Simulation summary

- CsCl-type RhAl: r2SCAN room-temperature resistivity 4.2 micro-ohm cm
- BaIrP (P213): PBEsol + spin-orbit coupling room-temperature resistivity 82.0 micro-ohm cm
- AlB2-type TiB2 (P6/mmm): r2SCAN room-temperature resistivity 6.7 micro-ohm cm [experiment: resistivity = 6.6 μΩ cm (single crystal, 298 K)]
- tetragonal NbPd8 (I4/mmm): r2SCAN room-temperature resistivity 8.6 micro-ohm cm
- hexagonal TaIrGa (P-62m): PBEsol + spin-orbit coupling room-temperature resistivity 55.0 micro-ohm cm
- cubic YPt4Au (F-43m): r2SCAN room-temperature resistivity 25.0 micro-ohm cm
- L12 Ni3Sn (Pm-3m): r2SCAN room-temperature resistivity 36.0 micro-ohm cm [experiment: Ni3Sn (P63/mmc): resistivity = 6.5 μΩ cm (single crystal, 300 K, resistivity with current along c)]
- orthorhombic ScCuSi (Pnma): r2SCAN room-temperature resistivity 49.0 micro-ohm cm
- hexagonal Nb3AlC2 (P6_3/mmc): r2SCAN room-temperature resistivity 58.0 micro-ohm cm
- rhombohedral Y8C3OSe4 (R-3m): r2SCAN room-temperature resistivity 35.0 micro-ohm cm
- CrB-type ThRu: r2SCAN room-temperature resistivity 29.0 micro-ohm cm
- tetragonal SrAu3Ge (P4/nmm): r2SCAN room-temperature resistivity 59.0 micro-ohm cm